Simulation summary

| compound | symmetry | system | method | remark | result | measured |
|---|---|---|---|---|---|---|
| ordered Ta0.5Nb1.5CN | No. 25 | -1.5% biaxial strain in the (100) plane | MACE-MPA-0 (machine-learned potential) | - | strain energy 8.965 meV per atom; average in-plane stress (σ_xx + σ_yy)/2 (tensile > 0) -8.760 GPa | - |
| cubic SrRuO3 | Pm-3m | - | WC | - | electronic density of states near the Fermi level (within about 0.2 eV) 0.439 states/eV per atom; spin polarization near the Fermi level -1.23 %; maximum local spin moment 0.997 μ_B | SrRuO3 (perovskite, Pnma): ordered moment 1.4 μB (for Ru, neutron diffraction) |
| B2 RuAl | - | +1.5% biaxial strain in the (001) plane | r²SCAN | - | electronic density of states near the Fermi level (within about 0.2 eV) 0.756 states/eV per atom; average Fermi velocity 5.773 10⁵ m/s; strain energy 6.444 meV per atom; average in-plane stress (σ_xx + σ_yy)/2 (tensile > 0) 5.262 GPa | - |
| ordered Ge0.125Si0.875 | No. 6 | -1.2% uniaxial strain along [001] | rSCAN | - | computed band gap 0.4 eV | - |
| HgZn2PSb | No. 99 | - | LDA | doubtful | electronic density of states near the Fermi level (within about 0.2 eV) 0.322 states/eV per atom | - |
| TiBiAl2O6 | No. 146 | - | PW91 | - | magnetization M 0.1 μB per atom | - |
| Ti3NiSi4 | Pm | at 7.5 GPa | r²SCAN | - | DOS at E_F 0.436 states/eV per atom | - |
| LiMgPdSn | No. 216 | - | GGA-PBE | - | lowest ω_opt(Γ) (< 0 if imaginary) 121.9 cm-1 | - |
| Li2TiWO6 | No. 146 | +2.4% uniaxial strain along [0001], other dimensions held | MACE-MPA-0 (machine-learned potential) | - | strain energy 3.626 meV per atom; longitudinal stress in uniaxial tension (+) or compression (−) 4.537 GPa | - |
| SiSeH2 | No. 123 | - | rev-vdW-DF2 | - | lowest ω_opt(Γ) (< 0 if imaginary) -44.17 cm-1 | - |
| SnO | - | sheet, +4% biaxial strain in its plane | GGA-PBEsol | without LO-TO splitting | top zone-centre optical mode 484 cm-1 | - |
| Al5B2As7 | No. 160 | - | SCAN | - | electron effective mass m* 0.12 m0 | - |
| TiSiO4 | P63mc | - | r²SCAN | doubtful | direction-averaged hole mass m_h (harmonic mean) 1.806 m0 | - |
| 4H-SiC | - | started as P63mc (form 1) | HSE06 | - | computed band gap 3.2 eV | band gap 3.2 eV (4H, 298 K) |
| MgZnGaAl3O8 | R3m | - | GGA-PBEsol | doubtful | direction-averaged hole mass m_h (harmonic mean) 1.284 m0 | - |
| Ti2InN | P63/mmc | at 12 GPa | GGA-PBEsol | - | electronic density of states near the Fermi level (within about 0.2 eV) 0.460 states/eV per atom | - |
| ordered In0.5Ga0.5P | No. 156 | -4.5% biaxial strain in the (0001) plane | GGA-PBEsol | without LO-TO splitting | top zone-centre optical mode 389 cm-1 | unstrained In0.5Ga0.5P (alloy, F-43m): highest zone-centre phonon 372 cm⁻¹ (infrared transmission) |
| GaB3N3As | No. 8 | at 3 GPa | rev-vdW-DF2 | - | V/N 11 A^3/atom | - |
| V2N | P-3m1 | - | r²SCAN | - | V/N 10 A^3/atom | - |
| CoCuAl | No. 107 | - | MS2 | - | V/N 12 A^3/atom | - |
| Li2PbNAs | P4/mmm | +1% biaxial strain in the (001) plane | GGA-PBE | - | (001) out-of-plane strain -0.467 % | - |
| NaSr2SiI | No. 99 | -2% uniaxial strain along [001] | r²SCAN | without LO-TO splitting | top zone-centre optical mode 301 cm-1 | - |
| TiSiC2 | No. 186 | - | GGA-PBEsol | - | electron effective mass m* 0.36 m0 | - |
| Sc2BiO4Cl | No. 123 | - | rev-vdW-DF2 | - | V/N 18 A^3/atom | - |
| AgMnZrO4 | No. 74 | - | r²SCAN | - | maximum local spin moment 3.760 μ_B | - |
| beta-Si3N4 | - | +3.6% uniaxial strain along [1-100] | r²SCAN | - | V/N 11 A^3/atom | unstrained Si3N4 (P63/m): volume 10.40 Å³/atom (295 K, diffraction) |
| NiAl | R-3m | +3% biaxial strain in the (0001) plane | GGA-PBE | - | V/N 13 A^3/atom | unstrained NiAl (Pm-3m): volume 11.96 Å³/atom (diffraction) |
| Zn2SiMoO7 | Cm | on the lattice of Cd2SiMoO7 | HSE06 | - | computed smallest direct gap 4.130 eV | - |
| ReSnSe4 | No. 187 | - | PBE+D3(BJ) | - | V/N 22 A^3/atom | - |
| RbCdCl3 | No. 186 | - | HSE06@PBE | - | computed band gap 4.8 eV | - |
| ordered GaSe0.75S0.25 | No. 156 | +2% biaxial strain in the (0001) plane | PET-OMat-S+D3(BJ) (machine-learned potential) | - | V/N 24 A^3/atom | - |
| CaCl2-type CaBr2 | - | - | PET-OMAD-S (machine-learned potential) | - | bulk modulus B_0 20 GPa | - |